Calculated properties

Q: What does rigid-ion Morse (force field) give for Ba2TiSnO6 (Pmm2) (-0.75% biaxial strain in the (001) plane) (remark: doubtful)?
A: The cell volume per atom is 13 A^3/atom.

Q: What does DFT-PBEsol give for Pt<sub>2</sub>Ni<sub>2</sub>GeSi<sub>3</sub> (Pm, No. 6) (biaxially strained by +1.6% in the (001) plane)?
A: The cell volume per atom is 14 A^3/atom.

Q: What does MACE-MPA-0 (machine-learned potential) give for epsilon-FeSi-type nickel monosilicide?
A: The cell volume per atom is 11 A^3/atom.
Experiment gives NiSi (Pnma) a volume of 12.10 Å³/atom (diffraction).

Q: What does DFT-r2SCAN give for KCaCO<sub>3</sub>F (P-6m2, No. 187) (biaxially strained by +2% in the (0001) plane)?
A: The cell volume per atom is 15 A^3/atom.
Experiment gives unstrained KCaCO3F (P-6m2) a volume of 14.32 Å³/atom (293 K, diffraction).

Q: What does DFT-PBEsol give for Cs<sub>2</sub>AgYI<sub>6</sub> (P4/mmm, No. 123)?
A: The cell volume per atom is 43 A^3/atom.

Task: estimate the PBE+D3(BJ) result for Ti<sub>2</sub>Sn<sub>2</sub>S<sub>5</sub>Te<sub>3</sub> (Pm, No. 6) (biaxially strained by +2.4% in the (001) plane).
Answer: cell volume per atom 24 A^3/atom

Q: What does DFT-PBE give for Bi<sub>4</sub>PO<sub>4</sub>Cl (C2/m, No. 12)?
A: The cell volume per atom is 20 A^3/atom.

Q: What does DFT-PBE give for bcc titanium?
A: The cell volume per atom is 17 A^3/atom.
In experiments on it, the volume is 17.68 Å³/atom (298 K, diffraction).

Task: estimate the optB88-vdW result for TiS2 (P-3m1) (+3% biaxial strain in the (0001) plane).
Answer: cell volume per atom 20 A^3/atom
Experiment gives unstrained TiS2 (P-3m1) a volume of 19.14 Å³/atom (diffraction).

Q: What does GFN1-xTB (tight binding) give for hexagonal close-packed iridium?
A: The cell volume per atom is 15 A^3/atom.
Experiment gives Ir (Fm-3m) a volume of 14.15 Å³/atom (diffraction).

Task: estimate the MACE-MPA-0 (machine-learned potential) result for rutile manganese dioxide (biaxially strained by -1.2% in the (001) plane).
Answer: cell volume per atom 10 A^3/atom
Measurements on unstrained MnO2 (P42/mnm) find a volume of 9.30 Å³/atom (diffraction).

Task: estimate the DFT-PBEsol result for Pt<sub>3</sub>Zn<sub>3</sub>Sn<sub>2</sub> (Pmm2, No. 25) (biaxially strained by +1% in the (010) plane).
Answer: cell volume per atom 17 A^3/atom

Q: What does DFT-PBEsol give for Sr2HfSnS6 (P4/mmm) (at 2.5 GPa)?
A: The cell volume per atom is 23 A^3/atom.

Task: estimate the PET-OMat-S (machine-learned potential) result for CaLuScTe2Se2 (P2/m).
Answer: cell volume per atom 30 A^3/atom

Q: What does DFT-r2SCAN give for NiS (Fm-3m) (-1% biaxial strain in the (001) plane)?
A: The cell volume per atom is 13 A^3/atom.
Measurements on unstrained NiS (R3m) find a volume of 13.96 Å³/atom (diffraction).

Q: What does DFT (LDA) give for cubic CsO<sub>4</sub>Cl (biaxially strained by +2.4% in the (001) plane)?
A: The cell volume per atom is 19 A^3/atom.
In the lab, unstrained CsO4Cl (F-43m) shows a volume of 21.01 Å³/atom (diffraction).

Task: estimate the r²SCAN+D3(BJ) result for In<sub>5</sub>Ga<sub>3</sub>Se<sub>5</sub>S<sub>3</sub> (Pm, No. 6) (biaxially strained by +1% in the (001) plane).
Answer: cell volume per atom 27 A^3/atom

Task: estimate the DFT-PBEsol result for Cd<sub>5</sub>SeTe<sub>4</sub> (R3m, No. 160) (biaxially strained by +1.6% in the (0001) plane).
Answer: cell volume per atom 34 A^3/atom

Task: estimate the PBE+D3(BJ) result for HfSSe (P3m1, No. 156) (biaxially strained by +0.5% in the (0001) plane).
Answer: cell volume per atom 23 A^3/atom

Q: What does DFT-r2SCAN give for Ge<sub>2</sub>HfSnO<sub>6</sub> (I4mm, No. 107) (pressure: 6 GPa)?
A: The cell volume per atom is 13 A^3/atom.

Q: What does DFT (LDA) give for B2 ScAl (Pm-3m) (+1.2% biaxial strain in the (001) plane)?
A: The cell volume per atom is 18 A^3/atom.

Task: estimate the DFT-PBE result for PbCdSSe (P3m1, No. 156) ([11-20] axis strained uniaxially by -0.5%).
Answer: cell volume per atom 25 A^3/atom

Q: What does DFT-PBE give for titanium orthosilicate (TiSiO<sub>4</sub>) (Cmmm, No. 65) (biaxially strained by +0.8% in the (010) plane)?
A: The cell volume per atom is 9 A^3/atom.

Task: estimate the DFT-PBEsol result for Ba<sub>3</sub>SrTe<sub>4</sub> (Pm-3m, No. 221) ([110] axis strained uniaxially by -2%).
Answer: cell volume per atom 40 A^3/atom

Q: What does DFT-PBEsol give for MgNiH<sub>2</sub> (P4/mmm, No. 123) (biaxially strained by +1% in the (001) plane)?
A: The cell volume per atom is 8 A^3/atom.

Task: estimate the PBE+D3(BJ) result for Cd<sub>2</sub>AsI (P3m1, No. 156).
Answer: cell volume per atom 33 A^3/atom

Q: What does DFT-PBEsol give for TaC (F-43m)?
A: The cell volume per atom is 14 A^3/atom.
Measurements on TaC (Fm-3m) find a volume of 11.04 Å³/atom (diffraction).

Q: What does DFT (LDA) give for In4N3As (Pmm2) (at 20 GPa)?
A: The cell volume per atom is 16 A^3/atom.

Q: What does GFN1-xTB (tight binding) give for Sn<sub>3</sub>Si (P3m1, No. 156) (biaxially strained by -1% in the (0001) plane)?
A: The cell volume per atom is 31 A^3/atom.

Task: estimate the PET-MAD-S 1.6 (machine-learned potential) result for SrCaMoWO8 (I-4).
Answer: cell volume per atom 14 A^3/atom

Q: What does PBE+D3(BJ) give for SnSSe (P2/m, No. 10)?
A: The cell volume per atom is 24 A^3/atom.

Task: estimate the DFT (LDA) result for InScN<sub>2</sub> (P3m1, No. 156) (P3m1 ordering, 38% unlike pairs).
Answer: cell volume per atom 14 A^3/atom